diamond (C), (001) in-plane biaxial strain of -1.5%; PBE; electron effective mass: 0.40 electron masses; vs expt.: unstrained C (diamond, Fd-3m): electron mass = 0.386 m_e (single crystal, conductivity, time-resolved cyclotron resonance)
rhombohedral Ba₂BiTaO₆, (0001) plane strained biaxially by +2%, remaining dimensions unchanged; PBE; calculated band gap: 2.6 eV; vs expt.: Ba2BiTaO6 (R-3): band gap = 3.2 eV (film, 40 nm, optical absorption)
Hf₂ZrCN₂ [I4/mmm, #139], (001) in-plane biaxial strain of -1.6%; PBE; volume: 12 Å³ per atom
ilmenite NaSbO₃ [R3̄, #148]; PET-OMAD-S (machine-learned potential); volume: 13 Å³ per atom; vs expt.: volume = 12.92 Å³/atom (diffraction)
defect chalcopyrite CdIn₂Te₄; r2SCAN; volume: 36 Å³ per atom; vs expt.: volume = 34.10 Å³/atom (diffraction)
ZrWO₅ [Pmm2, #25], at a pressure of 5 GPa; PBE; volume: 13 Å³ per atom
In₇PAs₆ [R3, #146]; PET-MAD-S 1.6 (machine-learned potential); formation energy: -0.4 eV per atom
InGa2As3 [P3m1]; PW91; volume: 26 Å³ per atom
B-Nb₂O₅; PBEsol; electron effective mass: 1.20 electron masses; vs expt.: Nb2O5 (α): electron mass = 4 m_e (oxygen-deficient, n-type, Seebeck effect)
Sr₃HfTiO₇ [I4mm, #107], (110) plane strained biaxially by +2%, remaining dimensions unchanged; r2SCAN; calculated band gap: 2.2 eV
SnZnO₂ [P4̄m2, #115]; LDA; density of states within about 0.2 eV of the Fermi level: 0.044 states/eV per atom
L11 NiCu [R-3m]; EAM (force field); volume: 11 Å³ per atom
BiIn₂GaO₆ [R3, #146]; MACE-MPA-0 (machine-learned potential); lowest optical phonon at the zone centre (negative if imaginary): 101.2 cm⁻¹
InGa₅N₆ [Cm, #8], +3% [100] uniaxial strain, lateral dimensions fixed; GLLB-SC; hole mass (harmonic mean over directions): 0.402 m_e
ordered Ge₀.₅Si₀.₅O₂ [I4̄, #82], (001) plane strained biaxially by -3%, remaining dimensions unchanged; optB88-vdW (remark: doubtful: it includes the strain energy of another functional's geometry); energy relative to the unstrained cell: 2.012 meV/atom
ordered CdS₀.₇₅Te₀.₂₅ [P3m1, #156]; PBEsol (remark: without LO-TO splitting); highest zone-center phonon: 290 cm⁻¹